{"formula": "ZrGeSb", "sg": "P4/nmm", "xc": "DFT (r2SCAN)", "volume [Å³ per atom]": 21.2}
{"formula": "RbKMg2F6", "sg": "P4/mmm, No. 123", "xc": "PBE0", "volume [Å³ per atom]": 13.2}
{"formula": "Zr2OsB6", "sg": "Pbam", "case": "no spin", "xc": "DFT (r2SCAN)", "volume [Å³ per atom]": 9.8}
{"formula": "ZrPtCu", "sg": "Pnma", "xc": "DFT (r2SCAN)", "volume [Å³ per atom]": 16.5}
{"formula": "Ni2MnIn3Cl9", "sg": "Cmmm, No. 65", "xc": "r2SCAN+U+rVV10", "volume [Å³ per atom]": 23.0}
{"formula": "Sr2Pt", "sg": "Fm-3m, No. 225", "xc": "DFT (r2SCAN)", "volume [Å³ per atom]": 33.1}
{"formula": "Zn2(AsO4)(OH)", "sg": "P-1", "expt.": "volume 11.64 Å³/atom (diffraction)", "xc": "DFT-PBE", "volume [Å³ per atom]": 12.2}
{"formula": "Na3Bi3V2O10", "sg": "Amm2, No. 38", "xc": "r2SCAN+U", "volume [Å³ per atom]": 16.5}
{"formula": "MgCo3Rh4", "sg": "Im-3m, No. 229", "xc": "DFT (r2SCAN)", "volume [Å³ per atom]": 13.3}
{"formula": "Rb2LiAlF6", "sg": "P63mc, No. 186", "xc": "r2SCAN+rVV10", "volume [Å³ per atom]": 13.2}
{"formula": "FeGeAs2", "sg": "I-42d, No. 122", "xc": "DFT (r2SCAN)", "volume [Å³ per atom]": 22.1}
{"formula": "BaCo2Si2", "sg": "I4/mmm, No. 139", "xc": "DFT (r2SCAN)", "volume [Å³ per atom]": 18.7}